Simulation summary

Formula  Symmetry  Case  measured  Theory  Remark  Result
YAuO  P4/nmm  La substituting for Y, 1 in 8  -  GGA-PBEsol  -  substitution energy 0.33 eV
Mo2N  Pmmn, #59  -  Mo2N (I41/amd): volume = 11.76 Å³/atom (diffraction)  r²SCAN  -  volume 12.0 Å³/atom
SrCaSi4  I-4m2  (100) surface, 4.3 Å film  -  GGA-PBEsol  -  density of states within about 0.2 eV of the Fermi level 0.624 states/eV per atom
BaAu5  P6/mmm, #191  (10-10) surface plane, 16.0-Å-thick slab  -  rev-vdW-DF2  doubtful: it includes the strain energy of another functional's geometry  surface energy 1.07 J/m2
Ba2LaAg6  P6/mmm  -  -  MACE-MPA-0 (machine-learned potential)  -  lowest optical phonon at the zone centre (negative if imaginary) 47.58 cm⁻¹
Hf4MoC3N2  R-3m, #166  B replacing N, 1/6 substitution  -  GGA-PBEsol  -  density of states within about 0.4 eV of the Fermi level 0.258 states/eV per atom
AgIn4  I4/m, #87  (001) surface plane, 9.8-Å-thick slab  -  HISS  doubtful: the cells may differ in a second way, such as a distortion that only some of them made, so their differences needn't come from the stated change  work function 4.06 eV
PtPd2Al  Fmmm, #69  Sn replacing Al, 1/8 substitution  -  r²SCAN  -  lattice constant a 7.657 Å; lattice constant b 7.722 Å; lattice constant c 8.032 Å; mean distance from the doped site to its 12 nearest neighbours 2.821 Å; change in volume per atom 1.418 %
MgScRhZn  F-43m, #216  (110) surface plane, 4.5-Å-thick slab  -  HSE  doubtful: it includes the strain energy of another functional's geometry  surface energy 1.16 J/m2
Ba2Mg4In3Ga  C222, #21  Ag replacing In (5-fold site), 1/9 substitution  -  GGA-PBEsol  -  density of states within about 0.4 eV of the Fermi level 0.602 states/eV per atom
1T-NbTe2  -  -  NbTe2 (C2/m): volume = 26.20 Å³/atom (diffraction)  r2SCAN+D3(BJ)  -  volume 26.9 Å³/atom
Hf3GeCN  P-3m1  -  -  PET-OMAD-S (machine-learned potential)  -  bulk modulus 176 GPa
Pb4SnZnTe6  P1, #1  neutral Te vacancy (next to 3 Pb, 2 Sn and 1 Zn), cell size N_atoms = 36  -  optPBE-vdW  -  calculated gap between filled and empty levels 0.000 eV
InGaAl8As8Sb2  Pm, #6  -  -  optPBE-vdW  -  volume 25.6 Å³/atom
Na2PtS2  Cmc21, #36  (100) surface plane, 5.3-Å-thick slab  -  GGA-PBEsol  -  work function 4.20 eV
Sr2IrZn  R3m  neutral Ir-on-Zn antisite, 28-atom cell  -  SG4  -  density of states within about 0.4 eV of the Fermi level 0.643 states/eV per atom
Pt4AuZn10  C2/m, #12  neutral Au antisite on the Pt site (site 1 of 2), 45-site supercell, all Δμ = 0 relative to the elemental phases  -  SG4  doubtful: it includes the strain energy of another functional's geometry  formation energy 0.48 eV
MnP-type IrSi  -  (010) surface plane, 4.9-Å-thick slab  -  r2SCAN+SOC  -  density of states within about 0.2 eV of the Fermi level 0.386 states/eV per atom
Cd3Zn2TeSe4  Cm, #8  -  -  r²SCAN  -  formation energy -0.73 eV/atom
Sr3Co2O4Cl2  I4/mmm  (101) surface, 3.8 Å film  -  LDA  doubtful: it includes the strain energy of another functional's geometry  surface energy 1.18 J/m2
TaFe2Al  P4/mmm  -  -  HSE  -  calculated gap between filled and empty levels 0.020 eV
Ti2ZrMoTe8  P2/m  -  -  r2SCAN+rVV10  not the ground state  formation energy -0.70 eV/atom
ordered Ta0.75Nb0.25N  Imm2, #44  (100) surface plane, 5.9-Å-thick slab  -  GGA-PBEsol  -  density of states within about 0.2 eV of the Fermi level 0.602 states/eV per atom
Co5Pt3Ni6  P3m1, #156  Al replacing Ni (site 5 of 6), with 4.17% aluminum  -  r²SCAN  -  lattice constant a 2.596 Å; lattice constant c 28.84 Å; mean distance from the doped site to its 12 nearest neighbours 2.561 Å; change in volume per atom 0.415 %